According to LDA, the N_{O} defect (site 2 of 4) in HfZrTi2O8 (space group Cmm2) (1 in 16) has an a of 6.603 angstrom, a unit cell dimension b of 6.660 angstrom, a cell parameter along the c axis of 6.153 angstrom, an average distance from the dopant site to its 3 nearest neighbors of 2.044 angstrom and a change in average atomic volume of 0.854 %.
At the PBE+D4 level, a GaAlNP(11-20) slab (space group R3m) (3.5 Å film) (remark: doubtful: it includes the strain energy of another functional's geometry) shows a surface energy of 0.72 J/m2.
At the r²SCAN level, the (001) surface plane of tetrapalladium sulfide (Pd4S) (space group P-421c) (8.3 Å film) shows a density of electronic states g(E) within roughly 0.2 eV on either side of the Fermi level of 0.558 states/eV per atom.
At the PBEsol level, TiMnO3 (space group R3c) shows an a of 5.103 angstrom and a cell parameter along the c axis of 13.82 angstrom. In the lab, TiMnO3 (R3c) shows a = 5.205, c = 13.7 Å.
According to PBEsol, an ordered Sc0.5In0.5N(11-20) slab (space group P3m1) (3.5 Å film) has a VBM depth below vacuum of 4.55 eV.
At the PBE level, the (110) surface plane of beta-brass (CuZn) (8.4 Å film) shows an E_vac − EF of 4.52 eV.
At the rev-vdW-DF2 level, Lu4ScGaAl2O12 (space group R3) shows a harmonic average of the effective mass of holes over crystal directions of 1.775 m₀.
At the PBEsol level, FeCoSi4 (space group R-3m) shows a density of electronic states g(E) within roughly 0.2 eV on either side of the Fermi level of 0.587 states/eV per atom.
According to vdW-DF2, a TaMoC2(100) slab (space group Imm2) (7.4 Å film) has a calculated band gap of 0.00 eV.
According to HSEsol, the Se_{Te}^{×} defect (site 2 of 8) in a sheet of Bi5SbSeTe8 (30-atom cell) (remark: doubtful: the reference from which the result counts may be unsound) has a VBM depth below vacuum of 5.78 eV.
At the SevenNet-l3i5 (machine-learned potential) level, a rutile-type zirconium oxide(100) slab (7.4 Å film) shows a surface energy of 1.10 J/m2. Experiment gives ZrO2 (monoclinic, P21/c) a mean surface energy of 3.4 J/m² (surface enthalpy, anhydrous surface, averaged over facets, calorimetry on nanoparticles).
According to PBEsol, CuAu-ordered GaAs0.5P0.5 has a ΘD (elastic) of 377.9 K.
According to RPBE, the (010) surface of TiSi2 (space group Immm) (15.4 Å film) has a calculated band gap of 0.00 eV. As measured, bulk TiSi2 (ε) has a band gap of 0 eV (metallic, no gap).
At the r²SCAN level, Sn substituting for Fe in ScBi2FeO6 (space group R3) (1 in 4) (remark: not the ground state; doubtful: it includes the strain energy of another functional's geometry) shows a ΔE_sub of 0.11 eV.
According to PBEsol, Co2Cu (space group P-3m1) has a density of electronic states g(E) within roughly 0.4 eV on either side of the Fermi level of 0.811 states/eV per atom, a degree of spin polarisation around EF of -57.65 % and a maximum spin magnetic moment on a single atom of 1.663 μB.
According to PBE, the Pt_{Mn} defect in CsCl-type PdMn (1 in 16) has a density of electronic states g(E) within roughly 0.4 eV on either side of the Fermi level of 0.558 states/eV per atom, a degree of spin polarisation around EF of 1.42 %, a total spin magnetic moment of the cell of 4.783 μB and a maximum spin magnetic moment on a single atom of 3.932 μB.